Crystal	Symmetry	Method	Remark	Result	experimental value
(100) Al8Cu4Ag3LiTe16 surface	No. 82	r2SCAN	-	surface energy γ 0.36 J m-2	-
NbTa	No. 65	r2SCAN+rVV10	-	volume per atom 17.9 Å³ per atom	-
Sc2Sr2O5	No. 55	r2SCAN	-	STH level depth 1.79 eV; self-trapping energy EST of a hole 0.63 eV	-
K2Ag2GeSe4	Fddd	HSE06	-	calculated direct gap Eg^dir 2.10 eV; calculated SOC-corrected band gap 2.02 eV	K2Ag2GeSe4 (orthorhombic): band gap = 2.0 eV
Pd4Y3	No. 148	r2SCAN	-	ΔEf -0.93 eV per atom	formation enthalpy = -650 kJ/mol (give or take 0.038, by direct-synthesis calorimetry)
Pd3SmS4	No. 223	HSE06	4f levels left out	calculated band-gap energy 0.00 eV	-
KLi2PS4	I-42m	r2SCAN+rVV10	-	ΔEf -1.14 eV per atom	-
lanthanum heptatantalate	No. 188	HSE06	-	calculated direct gap Eg^dir 4.72 eV	-